Lattice constant c, by material and method

ThRhAl (P-62m). Calculations give 4.158 Å with r2SCAN. Measurements give 4.12 Å (Fe2P type) and 4.12 Å.

Ti2TlC (P63/mmc). Calculations give 14.12 Å with r2SCAN. Measurements give 13.98 Å (MAX phase).

MnFeAs (P4/nmm). Calculations give 5.833 Å with PBE and 5.769 Å with PBEsol. Experiment gives 5.995 Å (diffraction) and 6.035 Å (Cu2Sb type).

MgZn2-type YRe2. Calculations give 8.829 Å with PBE. In the lab it is 8.819 Å (MgZn2 type (C14)).

hexagonal TbH3O3. Calculations give 3.508 Å with PBEsol. Measurements give 3.57 Å (hexagonal), 3.601 Å (hexagonal) and 3.603 Å.

LuAlO3 (P63/mmc). Calculations give 11.49 Å with PBEsol, 11.5 Å with PBE and 11.49 Å with r2SCAN. Experiment gives 10.5 Å.

LaAgOSe (P4/nmm). Calculations give 9.153 Å with PBEsol, 9.419 Å with r2SCAN and 9.398 Å with HSE06. In the lab it is 9.3 Å.

Zn2VP2O9 (I4cm). Calculations give 9.212 Å with PBE+U. Measurements give 9.038 Å (tetragonal, powder XRD) and 9.039 Å (powder X-ray diffraction).

CeOs2Si2 (I4/mmm). Calculations give 9.69 Å with r2SCAN. In the lab it is 9.848 Å (structure refinement).

Ba3RhC3N3 (P63/m). Calculations give 5.814 Å with r2SCAN. In the lab it is 5.816 Å (293 K, synchrotron powder diffraction).

TlSe-type KInS2. Calculations give 6.729 Å with HSE06 and 6.718 Å with r2SCAN. In the lab it is 6.672 Å (TlSe type, 298 K).

SmCo2B2 (I4/mmm). Calculations give 9.797 Å with PBEsol. Measurements give 9.673 Å (298 K) and 9.63 Å (298 K).